Calculated properties

Q: What does r2SCAN+D3(BJ) give for BaCaBiF in P4/nmm?
A: The volume per atom is 30.0 A^3/atom.

Q: What does PET-OMAD-S+D3(BJ) (machine-learned potential) give for ScSbSe3 in P2_1/m (uniaxial strain ∥ [100]: +2%)?
A: The volume per atom is 24.2 A^3/atom.

Task: estimate the DFT (r2SCAN) result for RuNi2Cu in P-6m2.
Answer: volume per atom 11.6 A^3/atom

In the lab, unstrained InP (F-43m) shows a volume of 25.03 Å³/atom (diffraction).
Task: estimate the GFN1-xTB (tight binding) result for rock-salt InP in Fm-3m (+0.5% biaxial strain in the (110) plane).
Answer: volume per atom 20.2 A^3/atom

Task: estimate the PET-MAD-S 1.6 (machine-learned potential) result for Cs3TaSe2Po2 in Fmm2.
Answer: volume per atom 45.7 A^3/atom

Q: What does PET-OMat-S (machine-learned potential) give for Sn3Si6C in Imm2 (+2% biaxial strain in the (001) plane)?
A: The volume per atom is 22.7 A^3/atom.

Q: What does DFT (PBEsol) give for ordered K2Sr2As0.5P0.5Bi in I4mm?
A: The volume per atom is 40.1 A^3/atom.

Q: What does DFT (r2SCAN) give for Ga2GeTe in I-42d ((001) biaxial strain, ε = +3%)?
A: The volume per atom is 27.4 A^3/atom.

Task: estimate the PET-OMat-S (machine-learned potential) result for ZrAuAl in P63mc.
Answer: volume per atom 18.9 A^3/atom

Task: estimate the HSE06+D3(BJ) result for ordered In0.25Ga0.75Se0.875S0.125 in P3m1 ((0001) biaxial strain, ε = -0.5%).
Answer: volume per atom 24.2 A^3/atom

Q: What does MS-PBEl give for Ti3VCN in Imm2?
A: The volume per atom is 12.5 A^3/atom.

Task: estimate the hybrid DFT (HSE06) result for HfCu2 in P6/mmm (+0.75% biaxial strain in the (0001) plane).
Answer: volume per atom 15.3 A^3/atom

Task: estimate the PBEsol+SOC result for TiGeO4 in I41/a.
Answer: volume per atom 9.4 A^3/atom

Q: What does r2SCAN+D3(BJ) give for AlSiS in R-3m (at 4 gigapascals)?
A: The volume per atom is 19.8 A^3/atom.

Task: estimate the DFT (LDA) result for magnesium bromide in R-3m.
Answer: volume per atom 25.0 A^3/atom

Q: What does DFT (LDA) give for Cs2Rb2HFBr2 in P2/m?
A: The volume per atom is 32.0 A^3/atom.

Task: estimate the hybrid DFT (HSE06) result for ordered Ga0.75Al0.25N in R3m (uniaxial strain ∥ [11-20]: -0.8%).
Answer: volume per atom 11.1 A^3/atom

Q: What does PET-MAD-S 1.6 (machine-learned potential) give for SrPt3Sn2 in P6/mmm?
A: The volume per atom is 21.0 A^3/atom.

Q: What does DFT (r2SCAN) give for Ag2CdGeSeTe3 in Cm (uniaxial strain ∥ [100]: +1%)?
A: The volume per atom is 30.8 A^3/atom.

Q: What does DFT (r2SCAN) give for La2IrAg in P21/m?
A: The volume per atom is 26.9 A^3/atom.

Q: What does hybrid DFT (HSE06) give for Zr4GaGeC2 in P-6m2?
A: The volume per atom is 16.6 A^3/atom.

Task: estimate the HISS result for ordered Cd0.5Hg0.5S in R3m (at 4.5 gigapascals).
Answer: volume per atom 23.8 A^3/atom

Q: What does BLYP give for ordered Hg0.25Zn0.75Se0.5Te0.5 in P3m1?
A: The volume per atom is 30.3 A^3/atom.

Q: What does DFT (LDA) give for IrWO5 in I4mm (remark: doubtful)?
A: The volume per atom is 16.5 A^3/atom.

Task: estimate the MS-PBEl result for La2AsBi in R-3m.
Answer: volume per atom 32.8 A^3/atom

Q: What does SevenNet-0 (machine-learned potential) give for HfOSe in P4/nmm?
A: The volume per atom is 15.0 A^3/atom.

Q: What does r2SCAN+SOC give for Mg2Li in C2/c?
A: The volume per atom is 21.4 A^3/atom.

Q: What does AM05 give for CaMg3H4N4 in P2?
A: The volume per atom is 10.5 A^3/atom.

Q: What does DFT (r2SCAN) give for ordered TlCd0.5Zn0.5F3 in Fm-3m?
A: The volume per atom is 15.4 A^3/atom.

Task: estimate the PET-OMAD-S (machine-learned potential) result for MgTaRh2 in P4/mmm.
Answer: volume per atom 15.3 A^3/atom

Q: What does DFT (PBEsol) give for hafnium disulphide in C2/m?
A: The volume per atom is 21.7 A^3/atom.

Task: estimate the hybrid DFT (HSE06) result for KNa2TlBr4 in P2/m.
Answer: volume per atom 32.1 A^3/atom